Computed values

| Crystal | Space group | System | Method | Remark | Result | measured |
|---|---|---|---|---|---|---|
| In<sub>2</sub>NP | #156 | - | DFT (r2SCAN) | - | density of states within about 0.2 eV of the Fermi level 0.093 states/eV per atom | - |
| AuCuSn<sub>2</sub> | #164 | [1-100] axis strained uniaxially by -1.5% | revPBE+D3(BJ) | - | energy relative to the unstrained cell 0.538 meV/atom; uniaxial stress, positive in tension -0.663 GPa | - |
| ScAg<sub>2</sub> | #139 | - | WC | - | volume 18.1 Å³ per atom | - |
| GeSb<sub>2</sub>SeTe<sub>3</sub> | #160 | -1.5% isotropic strain within the (0001) plane | r2SCAN+rVV10 | doubtful: the gap is so narrow that the bands may be crossed or inverted | theoretical band gap 0.11 eV | - |
| Ba<sub>2</sub>ZrTiO<sub>6</sub> | #25 | -1% isotropic strain within the (001) plane | SevenNet-0+D3(BJ) (machine-learned potential) | - | volume 14.1 Å³ per atom | - |
| Nb<sub>2</sub>CN | #59 | - | DFT-PBEsol | - | longest distance from Nb to its first shell of neighbours 2.254 Å | - |
| Ga<sub>4</sub>BAs<sub>2</sub>Sb<sub>3</sub> | #160 | - | DFT-PBEsol | - | theoretical band gap 0.00 eV | - |
| CuCl<sub>2</sub> | #58 | -3% isotropic strain within the (010) plane | rev-vdW-DF2 | - | density of states within about 0.2 eV of the Fermi level 0.477 states/eV per atom; spin polarisation near the Fermi level -10.50 %; largest spin moment on one atom 0.409 μB; energy relative to the unstrained cell 8.739 meV/atom; mean in-plane stress, positive in tension -1.873 GPa | CuCl2 (C2/m): ordered moment 0.5 μB (for Cu, at 2 K, by neutron diffraction, on a powder) |
| Rb<sub>2</sub>Ca<sub>2</sub>AsSb | #99 | +0.5% isotropic strain within the (001) plane | HSE06@PBE | - | theoretical smallest direct gap 2.143 eV | - |
| In<sub>3</sub>GaP<sub>2</sub>As<sub>2</sub> | #8 | +1% isotropic strain within the (001) plane | DFT-PBE | - | energy relative to the unstrained cell 1.502 meV/atom; mean in-plane stress, positive in tension 0.929 GPa | - |
| La3Rh6Co2B6 | Fmmm | - | DFT-PBE | - | volume 13.6 Å³ per atom | - |
| RhHgPb<sub>4</sub> | #97 | - | DFT-PBEsol | - | volume 24.5 Å³ per atom | - |
| W2NiAl5 | P4/mmm | - | DFT-PBE | - | volume 14.6 Å³ per atom | - |
| GeVCSn | R3m | at 2 GPa | rev-vdW-DF2 | doubtful: the average over energy may be far from the value at the Fermi level itself, and can even change the other way | density of states within about 0.2 eV of the Fermi level 0.595 states/eV per atom | - |
| MnNi4C2P | I4/mcm | - | DFT-PBE | - | net magnetic moment 0.35 μB per atom | - |
| FePd | #221 | - | PET-OMat-S (machine-learned potential) | not the ground state | elastic constant C11 80.64 GPa; elastic constant C12 191.7 GPa; elastic constant C44 77.28 GPa | - |
| Al<sub>5</sub>P<sub>3</sub>As<sub>2</sub> | #119 | - | DFT-PBE | doubtful | mean electron effective mass 0.34 electron masses | - |
| LaCrIr | P21 | - | DFT-PBE | - | theoretical gap between filled and empty bands at the mesh's k-points, which can be wider than the band gap (0 if under 0.1 eV) 0.00 eV | - |
| epsilon-FeSi | #198 | - | CHGNet 0.3.0 (machine-learned potential) | - | volume 10.9 Å³ per atom | - |
| Y<sub>2</sub>O<sub>3</sub> | #11 | +0.75% isotropic strain within the (010) plane | DFT-PBEsol | - | mean electron effective mass 0.99 electron masses | - |
| Mg<sub>4</sub>SnSiO<sub>8</sub> | #216 | - | SevenNet-0+D3(BJ) (machine-learned potential) | without LO-TO splitting | highest zone-center phonon frequency 771 cm⁻¹ | - |
| Ba<sub>2</sub>SnTiO<sub>6</sub> | #123 | at a pressure of 6 GPa | DFT (r2SCAN) | - | change in volume -3.238 % | - |
| NbSnS<sub>4</sub> | - | 2D form | DFT (LDA) | - | work function 5.95 eV | - |
| Tl3Al | P-6m2 | - | PET-MAD-S 1.6 (machine-learned potential) | - | volume 27.3 Å³ per atom | - |
| YSc<sub>3</sub>InN<sub>5</sub> | #107 | - | DFT-PBEsol | - | volume 12.1 Å³ per atom | - |
| LaBiAl<sub>2</sub>O<sub>6</sub> | #155 | +1.5% isotropic strain within the (0001) plane | PBE+D3(BJ) | - | theoretical band gap 2.58 eV | - |
| ScInAlN<sub>3</sub> | #107 | - | DFT-PBEsol | doubtful | mean electronic relative permittivity 9.036 | - |
| ZrSiC2 | P63mc | - | DFT (LDA) | - | theoretical smallest direct gap 0.594 eV | - |
| Cd3SSeTe | Cm | - | PET-OMAD-S+D3(BJ) (machine-learned potential) | - | volume 27.9 Å³ per atom | - |
| WMo3S6Te2 | Imm2 | - | PET-OMAD-S+D3(BJ) (machine-learned potential) | - | volume 18.2 Å³ per atom | - |
| CsGeI<sub>2</sub>Br | #47 | - | DFT-PBE | doubtful | mean electron effective mass 0.21 electron masses | - |
| WCrO6 | - | sheet, on the lattice of WMoO6 | hybrid DFT (HSE06) | doubtful | theoretical band gap 1.82 eV | - |